Computed values

compound, space group, case, method, remark, result, experiment
KNa7Co2O6, C2/m, -, PBE+U, -, maximum local spin moment 2.560 Bohr magnetons, -
ordered Sc0.8In0.2N, Immm, -, DFT (r2SCAN), -, polycrystalline transverse sound velocity 5.301 km/s; Debye temperature (elastic) 770.1 K, -
ordered Zr0.25Ti0.75N, I4/mmm, -, DFT (r2SCAN), -, DOS within ~0.4 eV of E_F 0.415 states/eV per atom, -
ordered Ta0.4Nb0.6N, R-3m, at 10 GPa, DFT (PBE), -, ΔV/V_0 -2.950 %, -
YNb, Cm, -2% uniaxial strain along [100], DFT (PBE), -, DOS within ~0.2 eV of E_F 1.273 states/eV per atom; strain energy per atom 1.474 meV per atom; stress along the uniaxial loading direction (positive for tension) -1.049 GPa, -
PbSnSi14, P-42m, -, PBE0, -, calculated E_g (direct) 1.126 eV, -
VGaCGe, P3m1, -, DFT (PBEsol), -, net spin moment 0.2 μ_B/atom, -
PdCo6, P-3m1, -, DFT-LDA, -, net spin moment 1.4 μ_B/atom, -
rock-salt ZnO, Fm-3m, started as C2/c, AM05, -, volume 10 Å³ per atom, "ZnO (P63mc): volume 11.90 Å³/atom (298 K, diffraction)"
NiPtFeMn, Pmm2, -, DFT (r2SCAN), -, DOS within ~0.4 eV of E_F 0.607 states/eV per atom; maximum local spin moment 3.865 Bohr magnetons, -
InScLa2O6, P4/mmm, -, DFT (PBE), -, ρ 6.311 g/cm^3; average nearest-neighbor distance 2.217 Å; unit-cell parameter a 5.829 Å; c-axis lattice parameter 4.132 Å; mean distance d_avg of the 6 nearest atoms from the In site 2.084 Å, -
PtNiGe2, Pmc21, -0.8% biaxial strain in the (001) plane, LAK, -, calculated VBM–CBM gap 0.0 eV, -
SbGa2AlN4, P-42m, -, DFT (PBEsol), -, DOS within ~0.2 eV of E_F 0.279 states/eV per atom, -
zinc-blende CuO, -, -, DFT (PBEsol), -, DOS within ~0.2 eV of E_F 1.144 states/eV per atom; mean Fermi speed 2.836 10⁵ m/s; isotropic shear modulus μ (Hill approximation) 18.81 GPa; VRH Young's modulus 54.27 GPa; C11 168.0 GPa; C12 153.8 GPa, "CuO (C2/c): shear modulus 47 GPa (polycrystal, measured elastic data extrapolated to full density), Young's modulus 125 GPa (polycrystal, measured elastic data extrapolated to full density)"
SnS2, I-42d, -, DFT-LDA, -, incompressibility 24 GPa, SnS2 (P-3m1): bulk modulus 27.9 GPa
BaAg2TiSe4, I222, -2% biaxial strain in the (010) plane, DFT (PBEsol), -, unit-cell parameter a 6.482 Å; lattice parameter b 7.686 Å; c-axis lattice parameter 8.219 Å; ρ 5.814 g/cm^3; average nearest-neighbor distance 2.545 Å; shortest Se–neighbor distance in the first coordination shell 2.397 Å, -
ordered In0.75Ga0.25Se0.75S0.25, P3m1, at 4 GPa, r²SCAN+D3(BJ), -, calculated E_g (direct) 1.111 eV, -
Bi2Te3-type In2Te3, R-3m, -, r²SCAN+D3(BJ), -, volume 31 Å³ per atom, In2Te3 (F-43m): volume 35.18 Å³/atom (diffraction)
Pb2TiTaO6, P4/mmm, -, DFT-LDA, -, ΔH_f -2.5 eV per atom, -
SnCu2S3, Cm, -1% uniaxial strain along [100], DFT (PBEsol), -, DOS within ~0.4 eV of E_F 0.353 states/eV per atom; strain energy per atom 0.356 meV per atom; stress along the uniaxial loading direction (positive for tension) -0.565 GPa, -
Al2FeLaO6, P4/mmm, -, DFT (PBEsol), not the ground state, ΔH_f -2.5 eV per atom, -
AlLuO3, R-3c, -, DFT (PBE), -, volume 10 Å³ per atom, -
HfNI, -, "sheet, -2% biaxial strain in its plane", DFT (PBEsol), -, electron affinity χ 3.9 eV, -
Zr2HfO6, Immm, at 4.5 GPa, DFT (PBEsol), doubtful, hole effective mass (harmonic mean over directions) 0.697 mₑ, -
ordered SnS1.5Se0.5, P3m1, +2.25% shear strain between [11-20] and [1-100], GW (G₀W₀@PBE), -, calculated E_g (direct) 1.683 eV, -
Au2O3, Fdd2, -, PBEsol+D3, -, volume 13 Å³ per atom, volume 12.95 Å³/atom (diffraction)
MoVNbSc, Pm, -, PET-OMAD-S (machine-learned potential), -, frequency of the lowest Γ-point optical mode (negative values denote imaginary frequencies) 125.3 cm-1, -
AuCu3O8, Amm2, -, DFT-LDA, doubtful: it relaxed to a cell whose proportions differ from the given one's by over 8%, volume 10 Å³ per atom, -
Ti3SiO8, Cmmm, -, CHGNet 0.3.0 (machine-learned potential), -, volume 10 Å³ per atom, -
ordered GaP0.5As0.5, P3m1, -, PBE+D3, -, volume 22 Å³ per atom, -
AlGa2PAs2, P3m1, "+1.5% biaxial strain in the (11-20) plane, other dimensions held", DFT-LDA, -, hole effective mass (harmonic mean over directions) 0.123 mₑ; strain energy per atom 5.651 meV per atom; mean in-plane normal stress in the tension-positive convention 2.723 GPa, -
TaWTe4, P-6m2, -, DFT (r2SCAN), -, DOS within ~0.2 eV of E_F 0.483 states/eV per atom, -